First-principles data

## monoclinic NbSbSe4 in P2/m
r2SCAN+rVV10 results
volume: 25.3 A^3/atom

## Y2PtSe5 in P-3m1
r2SCAN+rVV10 results
volume: 27.6 A^3/atom

## monoclinic ScAg3GeO5 in P2/c
DFT-r2SCAN results
volume: 13.1 A^3/atom

## orthorhombic Fe2PdSb6 (iron palladium antimonide) in Pnnm
r2SCAN+rVV10 results
volume: 21.1 A^3/atom

## monoclinic SiAs2Se5 in P2_1/c
r2SCAN+rVV10 results
volume: 26.9 A^3/atom

## alpha-cristobalite germanium(IV) oxide
DFT-r2SCAN results
volume: 14.7 A^3/atom
observed: GeO2 (P42/mnm): volume 9.22 Å³/atom (diffraction)

## monoclinic CrSnF7 (chromium tin fluoride) in P2/c
r2SCAN+U+rVV10 results
volume: 11.3 A^3/atom

## monoclinic La3Ag3Al2 intermetallic in P2_1/m
DFT-r2SCAN results
volume: 25.2 A^3/atom

## monoclinic Ti2WO7 (titanium tungsten oxide) in P2_1/c
r2SCAN+rVV10 results
volume: 10.9 A^3/atom

## cubic Fe3RuO6 (iron ruthenium oxide) in Ia-3
r2SCAN+U results
volume: 10.6 A^3/atom

## trigonal ZrTa2C2 (zirconium tantalum carbide) in P3m1, without spin polarization
DFT-r2SCAN results
volume: 13.6 A^3/atom

## trigonal In3NbS6 (indium niobium sulfide) in P3m1
r2SCAN+rVV10 results
volume: 22.3 A^3/atom